CoTiGe (100) in Pnma, No. 62, thickness t = 6.1 Å; PET-OMat-S (machine-learned potential); surface energy σ 1.98 J m-2
AgSrBa2 in R3m, No. 160; vdW-DF3-opt2; density of states within about 0.2 eV of the Fermi energy 1.249 states/eV per atom; ⟨vF⟩ 2.183 10⁵ m/s
SrO2 (100) in Immm, No. 71, thickness t = 10.5 Å; HISS; IP 4.77 eV
Hf3ZrNi2Ge2Si2 in Cm; SevenNet-l3i5 (machine-learned potential); bulk modulus B 159 GPa
FeZr3N (110) in Cmcm, No. 63, thickness t = 12.5 Å; DFT (PBEsol); surface energy σ 2.12 J m-2
Pt3Ir3V2 in P-6m2, No. 187; PBEsol+DMFT; largest long-lived d-shell local moment in the paramagnetic state 0.320 μ_B; highest instantaneous on-site magnetic moment of the d electrons 1.878 μ_B
ordered Cd0.8Zn0.2S, (010) film, approximately 10 Å thick, {110} in cubic notation, with oxygen replacing the outermost sulfur; HSEsol; calculated band gap 1.95 eV
Al4RhIr2Ti (11-20) in R-3m, No. 166, thickness t = 8.5 Å; hybrid DFT (HSE06) (remark: not the ground state; doubtful: it includes the strain energy of another functional's geometry); surface energy σ 1.76 J m-2
Al3Ir in P6_3/mmc, No. 194, lead incorporated on the aluminum sublattice (3-fold site), Pb doping level: 16.7%; DFT-LDA; density of states within about 0.4 eV of the Fermi energy 0.295 states/eV per atom
chalcopyrite AlAgSe2 in I-42d, No. 122, bismuth incorporated on the silver sublattice, 1/8 substitution; hybrid DFT (HSE06) (remark: doubtful); calculated widest DOS gap near the Fermi level EF 0.933 eV; vs lab value: undoped AlAgSe2 (chalcopyrite, I-42d): band gap 2.55 eV
Pd2In3 in P-3m1, Tl substituting for In (11-fold site), 1 in 27; DFT (r2SCAN) (remark: doubtful: the k-mesh, or the interpolation on it, may be too coarse); lattice parameter along the a axis 4.570 Å; lattice parameter c 5.539 Å
ordered Ta0.5Nb0.5MoP2 in P3m1, No. 156; DFT-LDA; E_f -0.91 eV atom⁻¹
MnCr2V (110) in F-43m, No. 216, thickness t = 4.0 Å; DFT (r2SCAN) (remark: doubtful: the cells may be in different spin or electronic states, so their differences needn't come from the stated change); min. internuclear distance 2.533 Å
SnCuBa (100) in P4/nmm, No. 129, thickness t = 9.4 Å; DFT (r2SCAN); calculated band gap 0.00 eV
Ti4BaO6 in P4/mmm, No. 123; DFT-LDA; density of states within about 0.4 eV of the Fermi energy 0.445 states/eV per atom
Sr3As2 in P-3m1, Ge substituting for As, 1 in 12; B3PW91; total spin magnetic moment of the cell 1 μ_B; maximum local spin moment 0.237 μ_B
Co3Fe2 (10-11) in R-3m, No. 166, thickness t = 6.4 Å; BEEF-vdW (remark: not the ground state); magnetic moment per atom 2.08 μB/atom
Au5MgAs in P4/mmm, No. 123, neutral arsenic monovacancy, 28-atom supercell, referenced to the pure elements; DFT (r2SCAN) (remark: doubtful); formation energy 0.04 eV
ZnCdMgSe3 in P3m1, No. 156, arsenic incorporated on the selenium sublattice (next to 1 Cd and 3 Mg), 1/12 substitution; PBEsol+SOC (remark: doubtful: the moment doesn't fit the electron count, so bands are partly filled on this k-mesh); total spin magnetic moment of the cell 0.754 μ_B; maximum local spin moment 0.208 μ_B; maximum magnitude of the site-projected orbital moment 0.011 μ_B
CoVSi (001) in Pnma, No. 62, thickness t = 10.1 Å; optPBE-vdW; density of states within about 0.2 eV of the Fermi energy 1.086 states/eV per atom
NbO in Pm-3m, No. 221, rhodium incorporated on the niobium sublattice, Rh doping level: 8.33%; PBEsol+DMFT; largest long-lived d-shell local moment in the paramagnetic state 0.922 μ_B; highest instantaneous on-site magnetic moment of the d electrons 1.583 μ_B
RbHS (11-20) in R3m, No. 160, thickness t = 10.3 Å; hybrid DFT (HSE06); EA 1.42 eV
Ba4GeBr4 (110) in C2/m, No. 12, thickness t = 13.5 Å; hybrid DFT (HSE06); calculated band gap 1.01 eV
ZrRb2Cl4Br2 in C2/m, No. 12; rev-vdW-DF2; calculated lowest direct bandgap 3.265 eV; vs lab value: ZrRb2Cl4Br2 (alloy, Fm-3m): optical gap 3.78 eV (optical band gap)